SrCd₂P₂ in C2/m; r²SCAN; cell volume per atom 24 Å³/atom
B2PN in P-4m2; SCAN; cell volume per atom 9 Å³/atom
ordered InAs₀.₅P₀.₅ in P3m1; GFN1-xTB (tight binding); cell volume per atom 27 Å³/atom
wurtzite cadmium telluride in P6₃mc; MACE-MPA-0 (machine-learned potential); cell volume per atom 37 Å³/atom; vs experiment: CdTe (F-43m): volume 34.01 Å³/atom (diffraction)
Na₃I₂Cl in C2/c; GGA-PBEsol; cell volume per atom 29 Å³/atom
hexagonal molybdenum disilicide; GGA-PBEsol; cell volume per atom 13 Å³/atom; vs experiment: MoSi2 (I4/mmm): volume 13.42 Å³/atom (diffraction)
hafnium tetrachloride (HfCl₄) in P2/c; PBE+D3(BJ); cell volume per atom 27 Å³/atom; vs experiment: volume 27.35 Å³/atom (diffraction)
Ga₆AlInN₈ in Cm; MACE-MPA-0+D3(BJ) (machine-learned potential); cell volume per atom 12 Å³/atom
ordered Ga₀.₅Al₀.₅N in P3m1; GGA-PBEsol; cell volume per atom 11 Å³/atom
2H-molybdenum ditelluride in P6₃/mmc; vdW-DF-cx; cell volume per atom 25 Å³/atom; vs experiment: volume 24.96 Å³/atom (diffraction)
lithium thiogallate (LiGaS₂) in R3m; GGA-PBE; cell volume per atom 21 Å³/atom; vs experiment: LiGaS2 (Pna21): volume 20.01 Å³/atom (diffraction)
La₃SiI₅ in P1̄; GGA-PBEsol; cell volume per atom 40 Å³/atom
BaZnAsF in P4/nmm; SevenNet-l3i5 (machine-learned potential); cell volume per atom 22 Å³/atom
TiVO₄ in I4̄m2; GGA-PBE; cell volume per atom 11 Å³/atom
iridium ditelluride (IrTe₂) in P3̄m1; GGA-PBE; cell volume per atom 25 Å³/atom; vs experiment: IrTe2 (C2): volume 23.77 Å³/atom (100 K, diffraction)
ordered ZnTe₀.₇₅Se₀.₂₅ in P4̄3m; GGA-PBEsol; cell volume per atom 27 Å³/atom